Simulation summary

MoPdP8 in P-31c, No. 163 by a learned potential, on a structure that the potential relaxed and DFT didn't => V_MLIP (MLIP-relaxed geometry, not DFT-relaxed) 15.14 A^3/atom, formation energy from a machine-learning potential on its own relaxed structure without DFT relaxation -0.331 eV per atom, ML-potential decomposition energy (negative if stable, structure relaxed by the potential and not by DFT) 7 meV atom⁻¹
GdOF in Pnma, No. 62 by a learned potential, on a structure that the potential relaxed and DFT didn't => V_MLIP (MLIP-relaxed geometry, not DFT-relaxed) 12.21 A^3/atom, formation energy from a machine-learning potential on its own relaxed structure without DFT relaxation -4.053 eV per atom, ML-potential decomposition energy (negative if stable, structure relaxed by the potential and not by DFT) 91 meV atom⁻¹ [experiment: GdOF (R-3m): formation enthalpy = -1201 kJ/mol (powder, 298 K, oxide melt drop solution calorimetry)]
TcSb2O5 in C2/m, No. 12 by a learned potential, on a structure that the potential relaxed and DFT didn't => V_MLIP (MLIP-relaxed geometry, not DFT-relaxed) 15.28 A^3/atom, formation energy from a machine-learning potential on its own relaxed structure without DFT relaxation -1.378 eV per atom, ML-potential decomposition energy (negative if stable, structure relaxed by the potential and not by DFT) 130 meV atom⁻¹
Mn2CoGe2 in Pmma, No. 51 by a learned potential, on a structure that the potential relaxed and DFT didn't => V_MLIP (MLIP-relaxed geometry, not DFT-relaxed) 13.95 A^3/atom, formation energy from a machine-learning potential on its own relaxed structure without DFT relaxation -0.174 eV per atom, ML-potential decomposition energy (negative if stable, structure relaxed by the potential and not by DFT) 46 meV atom⁻¹
Cs3AlO3 in P21/c, No. 14 by a learned potential, on a structure that the potential relaxed and DFT didn't => V_MLIP (MLIP-relaxed geometry, not DFT-relaxed) 22.37 A^3/atom, formation energy from a machine-learning potential on its own relaxed structure without DFT relaxation -2.194 eV per atom, ML-potential decomposition energy (negative if stable, structure relaxed by the potential and not by DFT) -11 meV atom⁻¹
Li2Mn2O5 in P-1, No. 2 by a learned potential, on a structure that the potential relaxed and DFT didn't => V_MLIP (MLIP-relaxed geometry, not DFT-relaxed) 9.41 A^3/atom, formation energy from a machine-learning potential on its own relaxed structure without DFT relaxation -2.057 eV per atom, ML-potential decomposition energy (negative if stable, structure relaxed by the potential and not by DFT) 52 meV atom⁻¹
NaO in Fddd by a learned potential, on a structure that the potential relaxed and DFT didn't => V_MLIP (MLIP-relaxed geometry, not DFT-relaxed) 11.41 A^3/atom, formation energy from a machine-learning potential on its own relaxed structure without DFT relaxation -1.160 eV per atom, ML-potential decomposition energy (negative if stable, structure relaxed by the potential and not by DFT) 126 meV atom⁻¹ [experiment: Na2O2 (hexagonal, P-62m): formation enthalpy = -513.2 kJ/mol (298 K); NaO (P-62m): volume = 12.40 Å³/atom (diffraction)]
Li3BO3 in P-1, No. 2 by a learned potential, on a structure that the potential relaxed and DFT didn't => V_MLIP (MLIP-relaxed geometry, not DFT-relaxed) 9.15 A^3/atom, formation energy from a machine-learning potential on its own relaxed structure without DFT relaxation -2.511 eV per atom, ML-potential decomposition energy (negative if stable, structure relaxed by the potential and not by DFT) 28 meV atom⁻¹ [experiment: Li3BO3 (P21/c): volume = 8.74 Å³/atom (diffraction)]
K3TaTe5 in P-62m, No. 189 by a learned potential, on a structure that the potential relaxed and DFT didn't => V_MLIP (MLIP-relaxed geometry, not DFT-relaxed) 32.83 A^3/atom, formation energy from a machine-learning potential on its own relaxed structure without DFT relaxation -0.801 eV per atom, ML-potential decomposition energy (negative if stable, structure relaxed by the potential and not by DFT) 20 meV atom⁻¹
Be in Pnma, No. 62 by a learned potential, on a structure that the potential relaxed and DFT didn't => V_MLIP (MLIP-relaxed geometry, not DFT-relaxed) 7.94 A^3/atom, formation energy from a machine-learning potential on its own relaxed structure without DFT relaxation 0.056 eV per atom, ML-potential decomposition energy (negative if stable, structure relaxed by the potential and not by DFT) 56 meV atom⁻¹ [experiment: Be (P63/mmc): volume = 8.11 Å³/atom (diffraction)]
La4Ti3O9S3 in P4/nmm by a learned potential, on a structure that the potential relaxed and DFT didn't => V_MLIP (MLIP-relaxed geometry, not DFT-relaxed) 15.63 A^3/atom, formation energy from a machine-learning potential on its own relaxed structure without DFT relaxation -3.273 eV per atom, ML-potential decomposition energy (negative if stable, structure relaxed by the potential and not by DFT) 30 meV atom⁻¹
La3Nb3Mo7S23 in C2/m, No. 12 by a learned potential, on a structure that the potential relaxed and DFT didn't => V_MLIP (MLIP-relaxed geometry, not DFT-relaxed) 18.76 A^3/atom, formation energy from a machine-learning potential on its own relaxed structure without DFT relaxation -1.341 eV per atom, ML-potential decomposition energy (negative if stable, structure relaxed by the potential and not by DFT) 31 meV atom⁻¹
TlMnSe2 in P63/mmc, No. 194 by a learned potential, on a structure that the potential relaxed and DFT didn't => V_MLIP (MLIP-relaxed geometry, not DFT-relaxed) 22.94 A^3/atom, formation energy from a machine-learning potential on its own relaxed structure without DFT relaxation -0.610 eV per atom, ML-potential decomposition energy (negative if stable, structure relaxed by the potential and not by DFT) 31 meV atom⁻¹
Li5PO in C2/m, No. 12 by a learned potential, on a structure that the potential relaxed and DFT didn't => V_MLIP (MLIP-relaxed geometry, not DFT-relaxed) 11.51 A^3/atom, formation energy from a machine-learning potential on its own relaxed structure without DFT relaxation -1.320 eV per atom, ML-potential decomposition energy (negative if stable, structure relaxed by the potential and not by DFT) 39 meV atom⁻¹
LuBiO3 in P21/m by a learned potential, on a structure that the potential relaxed and DFT didn't => V_MLIP (MLIP-relaxed geometry, not DFT-relaxed) 13.81 A^3/atom, formation energy from a machine-learning potential on its own relaxed structure without DFT relaxation -2.548 eV per atom, ML-potential decomposition energy (negative if stable, structure relaxed by the potential and not by DFT) 46 meV atom⁻¹
Ca4MnBN6 in I-42m, No. 121 by a learned potential, on a structure that the potential relaxed and DFT didn't => V_MLIP (MLIP-relaxed geometry, not DFT-relaxed) 16.26 A^3/atom, formation energy from a machine-learning potential on its own relaxed structure without DFT relaxation -0.444 eV per atom, ML-potential decomposition energy (negative if stable, structure relaxed by the potential and not by DFT) 497 meV atom⁻¹
VMo2C2 in Pnma, No. 62 by a learned potential, on a structure that the potential relaxed and DFT didn't => V_MLIP (MLIP-relaxed geometry, not DFT-relaxed) 10.96 A^3/atom, formation energy from a machine-learning potential on its own relaxed structure without DFT relaxation -0.278 eV per atom, ML-potential decomposition energy (negative if stable, structure relaxed by the potential and not by DFT) 27 meV atom⁻¹
Y2Hg in Fm-3m by a learned potential, on a structure that the potential relaxed and DFT didn't => V_MLIP (MLIP-relaxed geometry, not DFT-relaxed) 30.42 A^3/atom, formation energy from a machine-learning potential on its own relaxed structure without DFT relaxation -0.248 eV per atom, ML-potential decomposition energy (negative if stable, structure relaxed by the potential and not by DFT) 267 meV atom⁻¹
CeY2O5 in Imm2 by a learned potential, on a structure that the potential relaxed and DFT didn't => V_MLIP (MLIP-relaxed geometry, not DFT-relaxed) 14.45 A^3/atom, formation energy from a machine-learning potential on its own relaxed structure without DFT relaxation -3.823 eV per atom, ML-potential decomposition energy (negative if stable, structure relaxed by the potential and not by DFT) 103 meV atom⁻¹
CaBeVN3 in Cc, No. 9 by a learned potential, on a structure that the potential relaxed and DFT didn't => V_MLIP (MLIP-relaxed geometry, not DFT-relaxed) 11.35 A^3/atom, formation energy from a machine-learning potential on its own relaxed structure without DFT relaxation -1.042 eV per atom, ML-potential decomposition energy (negative if stable, structure relaxed by the potential and not by DFT) 106 meV atom⁻¹
LiCoN in P21/c, No. 14 by a learned potential, on a structure that the potential relaxed and DFT didn't => V_MLIP (MLIP-relaxed geometry, not DFT-relaxed) 10.18 A^3/atom, formation energy from a machine-learning potential on its own relaxed structure without DFT relaxation -0.221 eV per atom, ML-potential decomposition energy (negative if stable, structure relaxed by the potential and not by DFT) 6 meV atom⁻¹
Sc2Rh3Ge5 in Cmc21 by a learned potential, on a structure that the potential relaxed and DFT didn't => V_MLIP (MLIP-relaxed geometry, not DFT-relaxed) 16.13 A^3/atom, formation energy from a machine-learning potential on its own relaxed structure without DFT relaxation -0.733 eV per atom, ML-potential decomposition energy (negative if stable, structure relaxed by the potential and not by DFT) 38 meV atom⁻¹
TlAgF6 in P-1, No. 2 by a learned potential, on a structure that the potential relaxed and DFT didn't => V_MLIP (MLIP-relaxed geometry, not DFT-relaxed) 13.35 A^3/atom, formation energy from a machine-learning potential on its own relaxed structure without DFT relaxation -1.346 eV per atom, ML-potential decomposition energy (negative if stable, structure relaxed by the potential and not by DFT) 39 meV atom⁻¹
DyRh2Zn4 in I4/mmm, No. 139 by a learned potential, on a structure that the potential relaxed and DFT didn't => V_MLIP (MLIP-relaxed geometry, not DFT-relaxed) 15.59 A^3/atom, formation energy from a machine-learning potential on its own relaxed structure without DFT relaxation -0.441 eV per atom, ML-potential decomposition energy (negative if stable, structure relaxed by the potential and not by DFT) 99 meV atom⁻¹
Ca3ScAs3 in R3c, No. 161 by a learned potential, on a structure that the potential relaxed and DFT didn't => V_MLIP (MLIP-relaxed geometry, not DFT-relaxed) 23.51 A^3/atom, formation energy from a machine-learning potential on its own relaxed structure without DFT relaxation -1.366 eV per atom, ML-potential decomposition energy (negative if stable, structure relaxed by the potential and not by DFT) 4 meV atom⁻¹
AlVBO4 in Imma by a learned potential, on a structure that the potential relaxed and DFT didn't => V_MLIP (MLIP-relaxed geometry, not DFT-relaxed) 7.99 A^3/atom, formation energy from a machine-learning potential on its own relaxed structure without DFT relaxation -2.598 eV per atom, ML-potential decomposition energy (negative if stable, structure relaxed by the potential and not by DFT) 285 meV atom⁻¹
MnBF6 in P21/m, No. 11 by a learned potential, on a structure that the potential relaxed and DFT didn't => V_MLIP (MLIP-relaxed geometry, not DFT-relaxed) 12.87 A^3/atom, formation energy from a machine-learning potential on its own relaxed structure without DFT relaxation -2.769 eV per atom, ML-potential decomposition energy (negative if stable, structure relaxed by the potential and not by DFT) 98 meV atom⁻¹
Y2W2O7 in Fd-3m, No. 227 by a learned potential, on a structure that the potential relaxed and DFT didn't => V_MLIP (MLIP-relaxed geometry, not DFT-relaxed) 12.19 A^3/atom, formation energy from a machine-learning potential on its own relaxed structure without DFT relaxation -2.837 eV per atom, ML-potential decomposition energy (negative if stable, structure relaxed by the potential and not by DFT) 188 meV atom⁻¹
OsTa3S6 in P6322 by a learned potential, on a structure that the potential relaxed and DFT didn't => V_MLIP (MLIP-relaxed geometry, not DFT-relaxed) 16.73 A^3/atom, formation energy from a machine-learning potential on its own relaxed structure without DFT relaxation -1.053 eV per atom, ML-potential decomposition energy (negative if stable, structure relaxed by the potential and not by DFT) 35 meV atom⁻¹
La3NS3 in Cmcm, No. 63 by a learned potential, on a structure that the potential relaxed and DFT didn't => V_MLIP (MLIP-relaxed geometry, not DFT-relaxed) 23.88 A^3/atom, formation energy from a machine-learning potential on its own relaxed structure without DFT relaxation -2.246 eV per atom, ML-potential decomposition energy (negative if stable, structure relaxed by the potential and not by DFT) 49 meV atom⁻¹
MgRuGe2 in Cmcm, No. 63 by a learned potential, on a structure that the potential relaxed and DFT didn't => V_MLIP (MLIP-relaxed geometry, not DFT-relaxed) 15.68 A^3/atom, formation energy from a machine-learning potential on its own relaxed structure without DFT relaxation -0.303 eV per atom, ML-potential decomposition energy (negative if stable, structure relaxed by the potential and not by DFT) 65 meV atom⁻¹
LiCuCoF6 in P321, No. 150 by a learned potential, on a structure that the potential relaxed and DFT didn't => V_MLIP (MLIP-relaxed geometry, not DFT-relaxed) 10.65 A^3/atom, formation energy from a machine-learning potential on its own relaxed structure without DFT relaxation -2.247 eV per atom, ML-potential decomposition energy (negative if stable, structure relaxed by the potential and not by DFT) 23 meV atom⁻¹